DFT results

compound & symmetry & expt. & theory & remark & result \\
\hline
SbSBr (antimony sulfobromide) & Pnma & a = 8.178, b = 3.934, c = 9.7 Å (diffraction, on the paper's own axes) & B3LYP & it relaxed far from the starting structure & cell length a 9.103 Å; b-axis length 4.067 Å; unit-cell parameter c 12.185 Å \\
gallium tin sulfide (Ga$_4$SnS$_7$) & Pc & a = 7.269, b = 6.361, c = 12.408 Å (293 K, X-ray diffraction, on the paper's own axes) & HSEsol & - & cell length a 7.236 Å; b-axis length 6.354 Å; unit-cell parameter c 12.391 Å; β 106.47 degrees \\
Cr$_2$O$_3$ (chromic oxide) & R$\bar{3}$c & a = 4.959, c = 13.594 Å (rhombohedral) & DFT (r2SCAN) & - & cell length a 4.946 Å; unit-cell parameter c 13.647 Å \\
BaCuSeF & P4/nmm & a = 4.239, c = 9.122 Å & RPBE & - & cell length a 4.320 Å; unit-cell parameter c 9.378 Å \\
orthorhombic alpha-copper thiocyanate & - & a = 6.662, b = 10.994, c = 7.224 Å (diffraction, on the paper's own axes) & revTPSS & - & cell length a 6.609 Å; b-axis length 11.033 Å; unit-cell parameter c 7.180 Å \\
beta-Ga2O3 & C2/m & a = 12.21, b = 3.04, c = 5.8 Å (monoclinic beta, on the paper's own axes) & r2SCAN+D3 & - & cell length a 12.212 Å; b-axis length 3.032 Å; unit-cell parameter c 5.796 Å; β 103.80 degrees \\
Na3Sn2ClF6 & R-3c & a = 5.741, c = 43.503 Å (296 K, X-ray diffraction) & BEEF-vdW & - & cell length a 5.884 Å; unit-cell parameter c 45.359 Å \\
portlandite (hydrated lime) & - & a = 3.593, c = 4.918 Å (hexagonal, powder, phase in biochar gasified at 700 C, XRD Rietveld refinement) & BEEF-vdW & - & cell length a 3.652 Å; unit-cell parameter c 5.254 Å \\
Mg$_3$(BO$_3$)$_2$ (magnesium orthoborate) & Pnnm & a = 4.497, b = 5.398, c = 8.416 Å (diffraction, on the paper's own axes) & HSEsol & - & cell length a 4.470 Å; b-axis length 5.346 Å; unit-cell parameter c 8.364 Å \\
half-Heusler LiCdP & F-43m & a = 6.087 Å (MgAgAs type) & r2SCANh & - & cell length a 6.084 Å \\
rock-salt strontia & Fm$\bar{3}$m & a = 4.931 Å (diffraction) & DFT (r2SCAN) & - & cell length a 5.160 Å \\
rhombohedral Sb & R-3m & a = 4.3, c = 11.252 Å (A7, alpha-arsenic type) & RPBE & - & cell length a 4.398 Å; unit-cell parameter c 11.978 Å \\
C14 Laves phase NbFe$_2$ & P6$_3$/mmc & a = 4.83, c = 7.88 Å (C14 (MgZn2 type)) & B3LYP & - & cell length a 4.991 Å; unit-cell parameter c 8.068 Å \\
PrAs (praseodymium arsenide) & Fm$\bar{3}$m & a = 6 Å (NaCl type (B1)) & r2SCAN0 & - & cell length a 6.090 Å \\
hcp chromium monohydride & - & a = 2.727 Å (hcp) & r2SCAN0 & - & cell length a 2.939 Å; unit-cell parameter c 4.805 Å \\
gamma-CuI & F-43m & a = 6.052 Å (sphalerite, 300 K) & revPBE+D3 & - & cell length a 5.937 Å \\
B2 ScAg & - & a = 3.412 Å (diffraction) & optB86b-vdW & - & cell length a 3.400 Å \\
neodymium nickel boride (Nd$_3$Ni$_{13}$B$_2$) & P6/mmm & a = 5.005, c = 10.904 Å (hexagonal, X-ray diffraction) & optB86b-vdW & - & cell length a 4.994 Å; unit-cell parameter c 10.876 Å \\
TeCl$_4$ (tellurium tetrachloride) & C2/c & - & revPBE+D3 & - & cell length a 16.799 Å; b-axis length 10.515 Å; unit-cell parameter c 14.994 Å; β 116.74 degrees \\
double perovskite barium zinc tungstate & - & a = 8.118 Å (diffraction) & PBE0 & - & cell length a 8.121 Å \\
NdVO4 & I41/amd & a = 7.329, c = 6.436 Å (zircon) & BEEF-vdW & - & cell length a 7.447 Å; unit-cell parameter c 6.497 Å \\
jeppeite (K2Ti6O13) & C2/m & - & vdW-DF3-opt2 & - & cell length a 15.580 Å; b-axis length 3.791 Å; unit-cell parameter c 9.145 Å; β 99.65 degrees \\
beta-K2SO4-type thallium(I) selenate & - & a = 7.939, b = 6.084, c = 10.965 Å (diffraction, on the paper's own axes) & revTPSS & it relaxed far from the starting structure & cell length a 7.970 Å; b-axis length 5.843 Å; unit-cell parameter c 11.482 Å \\
NaIn(TeO$_3$)$_2$ & Pbca & a = 8.265, b = 13.568, c = 10.673 Å (298 K, diffraction, on the paper's own axes) & HSE06+D3 & - & cell length a 8.147 Å; b-axis length 13.458 Å; unit-cell parameter c 10.574 Å \\